DFT results

Ca2CdO3 (Immm)
functional: DFT (r2SCAN)
cell volume per atom: 13.6 Å³/atom

V2Co3Ni (Cmmm)
functional: DFT (r2SCAN)
cell volume per atom: 10.9 Å³/atom

CsCl-type MnPd, -1% (110) biaxial strain
functional: DFT (PBEsol)
remark: not the ground state
cell volume per atom: 14.3 Å³/atom
measured: unstrained MnPd (Pm-3m): volume 15.63 Å³/atom (diffraction)

Be3ZnSe4 (P-43m), +0.5% (110) biaxial strain
functional: DFT (r2SCAN)
cell volume per atom: 18.7 Å³/atom

TiAs2O6Cl2 (P-3)
functional: SevenNet-0+D3(BJ) (machine-learned potential)
cell volume per atom: 20.1 Å³/atom

TeS2 (C2), pressurized to 1 GPa
functional: rev-vdW-DF2
cell volume per atom: 24.4 Å³/atom

NiRu2 (P-3m1)
functional: r2SCAN+rVV10
cell volume per atom: 12.6 Å³/atom

ordered Si0.5Ge0.5S2 (I4_1/a)
functional: DFT (LDA)
cell volume per atom: 20.4 Å³/atom